Calculated properties

[GGA-PBEsol] alpha′-FeCo, (110) biaxial strain, ε = +4.5%: mean atomic volume = 11.6 Å^3/atom; vs experiment: unstrained FeCo (Pm-3m): volume 11.66 Å³/atom (diffraction)
[PET-OMat-S (machine-learned potential)] IrNiCu5 (space group Cm): mean atomic volume = 12.1 Å^3/atom
[MACE-MPA-0 (machine-learned potential)] Ti7Mo6 (space group R-3m), +0.75% biaxial strain in the (0001) plane: mean atomic volume = 17.0 Å^3/atom
[rigid-ion Morse (force field)] tetragonal SrZrO3 (space group I4/mcm), at 6 GPa: mean atomic volume = 13.6 Å^3/atom; vs experiment: SrZrO3 (Pnma) at ambient pressure: volume 13.79 Å³/atom (diffraction)
[EAM (force field)] AlCu4 (space group P213), (001) biaxial strain, ε = +2%: mean atomic volume = 12.8 Å^3/atom
[rev-vdW-DF2] MoTiPtS6 (space group P3m1): mean atomic volume = 18.5 Å^3/atom
[r²SCAN+rVV10] Sn3S5Se (space group R3): mean atomic volume = 23.6 Å^3/atom
[HSE] Cd2Ca6N (space group Fm-3m), (111) biaxial strain, ε = +1%: mean atomic volume = 29.7 Å^3/atom
[r²SCAN] Pd3Ba2O5 (space group Cmmm): mean atomic volume = 16.0 Å^3/atom
[DFT-LDA] MnAl (space group P4/mmm), -1.5% uniaxial strain along [001]: mean atomic volume = 12.2 Å^3/atom
[GGA-PBEsol] CaGeAs2O8 (space group C2/m): mean atomic volume = 12.5 Å^3/atom
[HSE] Ga2Ni2PtIrTi2 (space group P-4m2): mean atomic volume = 13.7 Å^3/atom